Computed values

VHfS4 (space group P-6m2, hexagonal) by rVV10 → atomic volume 20.3 Å³ per atom
BeZn3Te4 (space group P-43m, cubic), +1.5% biaxial strain parallel to (001) by r²SCAN → atomic volume 27.4 Å³ per atom
LiNbS3 (space group R3c) by MACE-MPA-0 (machine-learned potential) → atomic volume 19.6 Å³ per atom
HfTiSe2Te2 (space group P-3m1, trigonal), uniaxially strained by +1.5% along [11-20] by rVV10 → atomic volume 26.7 Å³ per atom
B3N2P (space group Imm2, orthorhombic) by SOGGA11 → atomic volume 7.5 Å³ per atom
Ti3C (space group Cmmm, orthorhombic) by GGA-PBEsol → atomic volume 14.1 Å³ per atom
CdTlAsSe (space group R3m, rhombohedral) by r²SCAN → atomic volume 29.9 Å³ per atom
sphalerite-type CdSe, uniaxially strained by +1.5% along [110] by N12 → atomic volume 28.6 Å³ per atom; vs experimental value: unstrained CdSe (P63mc): volume = 28.05 Å³/atom (diffraction)
TaRh2Cu (space group Pmmm, orthorhombic) by OFR2 → atomic volume 14.1 Å³ per atom
LaYO2Te (space group I4mm) by PET-OMat-S (machine-learned potential) → atomic volume 21.0 Å³ per atom
SrPbBr4 (space group P2/m) by DFT-LDA → atomic volume 31.9 Å³ per atom
Zr2Zn3In (space group Pmm2, orthorhombic) by r²SCAN+SOC → atomic volume 18.3 Å³ per atom